monoclinic Zn3Ta2O8 (C2/c), Co atom occupying a Zn lattice site (Co(Zn)) (site 1 of 2), 1 in every 6 substituted by HSE06 => calculated widest gap near the Fermi level 4.513 eV, calculated gap between filled and empty levels 4.513 eV, net spin moment of the cell 3 μB, largest spin moment on one atom 2.686 μB [lab value: undoped Zn3Ta2O8 (C2/c): band gap 4.5 eV (powder, UV-Vis diffuse reflectance)]
hexagonal SrAuP (P-6m2), Ag atom occupying a Sr lattice site (Ag(Sr)) (site 1 of 2), 1 in every 12 substituted by PBEsol => density of states within about 0.4 eV of the Fermi level 0.178 states/eV per atom
6R-TaSe2 (R3m), Sn atom occupying a Se lattice site (Sn(Se)) (site 4 of 4), Sn doping level: 6.25% by optB86b-vdW (remark: doubtful: the cells may differ in a second way, such as a distortion that only some of them made, so their differences needn't come from the stated change) => density of states within about 0.4 eV of the Fermi level 0.558 states/eV per atom
beta-GaTe by PBEsol+D3(BJ) => calculated widest gap near the Fermi level 0.233 eV, calculated gap between filled and empty levels 0.233 eV [lab value: GaTe (P63/mmc): smallest direct gap 1.45 eV (film, optical transmission)]
orthorhombic CdHg4Te5 (Imm2) by r2SCAN => volume 35.5 Å³ per atom
L12 Fe3Ga (Pm-3m), (311) surface, 6.5 Å film by r2SCAN+rVV10 => net moment 1.97 μB per atom
In3GaAs4 (Amm2) by PET-OMat-S+D3(BJ) (machine-learned potential) => volume 28.7 Å³ per atom
monoclinic Li3VF6 by HISS => calculated widest gap near the Fermi level 5.254 eV, calculated gap between filled and empty levels 5.254 eV, largest spin moment on one atom 1.654 μB